Calculated properties

compound	symmetry	case	theory	remark	result	experiment
Zr₃Si₃N₈	P6̄	-	DFT-r2SCAN	-	average ε∞ 5.515; static refractive index n(0) averaged over directions 2.348; optical birefringence (extraordinary minus ordinary) 0.074	-
tetragonal CsAuCl₃ perovskite	-	-	DFT-r2SCAN	-	mean atomic volume 30 Å³ per atom	volume = 30.49 Å³/atom (diffraction)
vanadium(II) bromide (VBr₂)	P3̄m1	with the lattice vectors of VI₂	rSCAN	-	magnetization M 1.0 μB per atom	-
SrAl2PbO6	R32	-	SevenNet-0 (machine-learned potential)	-	mean atomic volume 11 Å³ per atom	-
CaCNi₃	Pm3̄m	-	WC	-	magnetization M 0.0 μB per atom	-
C15 CaPd₂	-	-	DFT-r2SCAN	-	frequency of the lowest Γ-point optical mode (negative values denote imaginary frequencies) 67.44 1/cm	-
Sr2BiTaO6	Pmm2	-	DFT-PBEsol	-	ΔHf -2.5 eV atom⁻¹	-
2H-SnS2	P-3m1	-	PET-MAD-S 1.6+D3(BJ) (machine-learned potential)	-	mean atomic volume 23 Å³ per atom	-
Ba₂BiNbO₆	P4/mmm	-	SevenNet-l3i5 (machine-learned potential)	-	mean atomic volume 16 Å³ per atom	-
TiNbVN3	Imm2	-	DFT-r2SCAN	-	ΔHf -1.4 eV atom⁻¹	-
tantalum pentoxide (Ta₂O₅)	Pmm2	-	LAK	doubtful: it includes the strain energy of another functional's geometry	ΔHf -3.2 eV atom⁻¹	Ta2O5 (phase not stated): formation enthalpy = -2100 kJ/mol (298 K)
TeMoO6	P4/mmm	at 3 GPa	DFT-PBE	doubtful: the average over energy may be far from the value at the Fermi level itself, and can even change the other way	mean density of states in a window of roughly ±0.2 eV centred on EF 0.098 states/eV per atom	-
RuCuGa₄	Pmmm	-	PBE+rVV10L	-	mean density of states in a window of roughly ±0.2 eV centred on EF 0.353 states/eV per atom	-
HfSSe	-	freestanding sheet	HSE06@PBE	-	calculated min. direct gap 2.624 eV	-
zinc silicon nitride (ZnSiN₂)	R3m	+0.8% biaxial strain parallel to (0001)	PBE+D3(BJ)	without LO-TO splitting	highest optical phonon frequency at Γ 997 1/cm	-
sulfur (S)	P3₁21	-	GW (G₀W₀@PBE)	-	calculated min. direct gap 4.655 eV	-
YSc2N3	C2/m	+3% biaxial strain in the (100) plane	DFT-r2SCAN	-	mean atomic volume 13 Å³ per atom	-
Sr2CeWS6	P4/mmm	at 8 GPa	rSCAN	doubtful	mean density of states in a window of roughly ±0.2 eV centred on EF 0.364 states/eV per atom; maximum spin magnetic moment on a single atom 0.000 Bohr magnetons	-
Ba₂ZrTiO₆	P4/mmm	+1% biaxial strain parallel to (110)	DFT-PBE	-	ε⊥ (normal to the (110) plane) -0.608 %	-
cupric oxide (CuO)	P6₃/mmc	at a pressure of 2.5 GPa	DFT-PBEsol	doubtful	mean density of states in a window of roughly ±0.4 eV centred on EF 0.918 states/eV per atom	-
ordered Ge₀.₅Si₂.₅N₄	Pm	+1% biaxial strain parallel to (001)	DFT-PBEsol	-	calculated min. direct gap 4.037 eV	-
CsCl-type TiZn	-	CsCl-type before relaxation	HSEsol	-	calculated bandgap 0.0 eV	-
Sr₂TiNbO₆	P4/mmm	uniaxially strained by +0.8% along [110]	DFT-r2SCAN	-	average strain perpendicular to the loading direction -0.219 %	-
BaMoS₄	I4₁/a	uniaxially strained by -2% along [001]	DFT-PBEsol	-	directionally averaged hole effective mass (harmonic mean) 1.085 m_e; E_strained − E_unstrained 1.202 meV/atom; uniaxial stress σ (positive in tension) -0.639 GPa	-
SnSi3C2Ge2	P3m1	-	PW91	-	mean density of states in a window of roughly ±0.2 eV centred on EF 0.200 states/eV per atom	-
ordered CdSe₀.₅Te₀.₅	R3̄m	-	PET-OMat-S (machine-learned potential)	-	mean atomic volume 26 Å³ per atom	-
Mg₁₀TlGa	C2	-4.5% (001) biaxial strain, out-of-plane dimension fixed	LAK	-	mean density of states in a window of roughly ±0.4 eV centred on EF 0.325 states/eV per atom; E_strained − E_unstrained 30.10 meV/atom; average in-plane stress (tensile positive) -5.451 GPa	-
ordered Sn₀.₅Ge₀.₅Se	-	freestanding sheet, in-plane εxx = εyy = +2.4%	LAK	-	calculated min. direct gap 1.662 eV	-
LiCuIn₂Se₄	I4̄	-	PBE0+D4	-	calculated min. direct gap 2.014 eV	LiCuIn2Se4 (alloy, I-42d): band gap = 1.5 eV
ZrGeSi₂O₈	Pm	-	MACE-MPA-0 (machine-learned potential)	without LO-TO splitting	highest optical phonon frequency at Γ 856 1/cm	-
ordered In₀.₅Sc₀.₅N	R3m	-	PET-OMat-S (machine-learned potential)	-	frequency of the lowest Γ-point optical mode (negative values denote imaginary frequencies) 70.62 1/cm	-
ordered ZnS₀.₇₅Se₀.₂₅	Pm	+1.5% uniaxial deformation along [001], cell otherwise fixed	DFT (LDA)	-	electron band mass 0.16 m_e	-